yttrium thiophosphate (I4̄, no. 82); DFT-r2SCAN; cell volume per atom: 24 Å³ per atom; vs experimental value: YPS4 (I41/acd): volume 22.47 Å³/atom (diffraction)